Compound; Symmetry; System; experimental value; Theory; Computed minimum vertical band gap [eV]
NbBiC2; P63mc, No. 186; -; -; r2SCAN+D3(BJ); 1.392
AlGa3N4; Pm, No. 6; at a pressure of 10 GPa; AlGa3N4 (alloy, P63mc): band gap = 3.95 eV (film, 106 nm, 300 K, spectroscopic ellipsometry); HSE06@PBE; 4.142
cotunnite HfO2; Pnma; -2.25% biaxial strain in the (100) plane, other dimensions held; unstrained HfO2 (monoclinic, P21/c): smallest direct gap = 5.61 eV (powder, 300 K, diffuse reflectance); DFT (PBE); 3.238
In4Se3S; P3m1, No. 156; -; -; r2SCAN+D3(BJ); 0.863
KMgAs; P4/nmm; -; -; DFT-LDA; 0.952
AlLaO3; Imma, No. 74; -; AlLaO3 (perovskite, R-3c): band gap = 5.6 eV; GW (G0W0@PBEsol); 5.242
LaOH; Fddd; at 9 GPa; -; HSE06 hybrid DFT; 3.170
cubic TiSrO3; Pm-3m, No. 221; ε_biax = +2% in the (001) plane; unstrained TiSrO3 (Pm-3m): smallest direct gap = 3.85 eV (spectroscopic ellipsometry at room temperature); GW (G0W0@LDA); 3.704